Calculated properties

crystal & symmetry & system & experiment & functional & remark & result \\
\hline
GaAlSe3 & Cmc21 & +2.4% (010) biaxial strain & - & LDA & - & calculated E_gap 1.2 eV \\
IrRu3Ge4 & R3 & - & - & GGA-PBEsol & - & atomic volume 14 A^3/atom \\
IrPtNiSi3 & Pmm2 & - & - & GGA-PBEsol & - & formation energy per atom -0.4 eV/atom \\
SrRh2Se6 & P-31m & - & - & MACE-MPA-0 (machine-learned potential) & - & formation energy per atom -0.6 eV/atom \\
Ag2ZnSiO4 & Pc & +1.6% biaxial strain in (001), no Poisson relaxation & - & HSE & - & calculated E_gap 2.2 eV \\
MgZr8 & P6/mmm & - & - & GGA-PBEsol & - & K_0 93 GPa \\
Ta5Ti3 & Im-3m & - & - & r²SCAN & - & lowest q = 0 optical phonon frequency ν_opt (minus sign if imaginary) -43.00 cm-1 \\
Ca3PbSe4 & P4/mmm & - & - & GGA-PBEsol & - & formation energy per atom -1.6 eV/atom \\
Mg3TeSe2 & Immm & - & - & RS-DDH & - & calculated E_gap 1.6 eV \\
LaCoGeN & P4/nmm & - & - & HSE & doubtful: it includes the strain energy of another functional's geometry & formation energy per atom -0.8 eV/atom \\
Mn6NiAs2 & P-62m & - & - & HSE & - & net magnetic moment μ 3.1 μB per atom \\
NbSeTe & - & sheet & - & r²SCAN & doubtful & work function 5.2 eV \\
EuAgSeF & P4/nmm & - & - & GGA-PBEsol & - & formation energy per atom -2.0 eV/atom \\
Y2VCo2 & Immm & - & - & PET-OMat-S (machine-learned potential) & - & lowest q = 0 optical phonon frequency ν_opt (minus sign if imaginary) 130.9 cm-1 \\
HfS2 & Pa-3 & - & HfS2 (P-3m1): band gap = 1.7 eV & HSEsol & - & calculated E_gap 1.1 eV \\
Mn2SnAl & P4/mmm & - & - & GGA-PBEsol & - & lowest q = 0 optical phonon frequency ν_opt (minus sign if imaginary) 162.4 cm-1 \\